DFT results

- MgCoMn2 (space group F-43m): HSE06 (remark: doubtful) calculated band gap E_g 0.00 eV
- BeAs2 (space group C2/c), +1.6% biaxial strain in the (001) plane, other dimensions held: HSE06 calculated E_g^dir 1.039 eV, direction-averaged hole mass m_h (harmonic mean) 0.217 m_e, strain energy per atom 5.308 meV atom⁻¹, mean in-plane stress (negative in compression) 2.805 GPa
- Zr2CrAg (space group P4/mmm): SevenNet-l3i5 (machine-learned potential) volume per atom 18.5 Å³ per atom
- LuLi2NaP2 (space group P-3m1): r2SCANh volume per atom 17.1 Å³ per atom
- C12H36Cl12O6S6Tc3 (space group P-1), at 3 GPa: rVV10 wavenumber of the lowest-lying optical phonon at the Brillouin zone centre (negative if imaginary) 40.94 1/cm
- MgPtO3 (space group P6322): PBEsol E_f -1.27 eV atom⁻¹
- Ca3SiO (space group Pm-3m): LDA volume per atom 19.6 Å³ per atom; vs observed: Ca3SiO (Pnma): volume 20.98 Å³/atom (diffraction)
- AlIn3NAs3 (space group P3m1): r2SCAN+SOC volume per atom 23.6 Å³ per atom
- SeO2Cl2 (space group Fdd2): HSE06+D3(BJ) calculated E_g^dir 4.350 eV
- Al2Se5 (space group C2/m): rev-vdW-DF2 conduction-band effective mass 0.25 m_e
- TaBaP2 (space group R-3m): PBEsol near-Fermi-level density of states (DOS, window half-width ≈ 0.2 eV) 0.548 states/eV per atom, mean magnitude of the group velocity on the Fermi surface 4.290 10⁵ m/s, Voigt–Reuss–Hill shear modulus 53.33 GPa, VRH Young's modulus 134.3 GPa, elastic modulus C11 149.4 GPa, elastic modulus C12 44.62 GPa
- cubic double perovskite NbGdBa2O6: TM net magnetization 0.70 Bohr magnetons per atom
- PtNiNb5Ti (space group Pmm2), -0.75% biaxial strain in the (100) plane: PBEsol calculated band gap E_g 0.00 eV
- Ag3NO3Se (space group R3c), +1.5% uniaxial strain along [1-100], other dimensions held: M06-SX calculated E_g^dir 2.370 eV
- CoIr2Ta (space group Amm2): HSE06 near-Fermi-level density of states (DOS, window half-width ≈ 0.2 eV) 0.288 states/eV per atom
- FeSn (space group P6/mmm): PBEsol+SOC net magnetization 0.85 Bohr magnetons per atom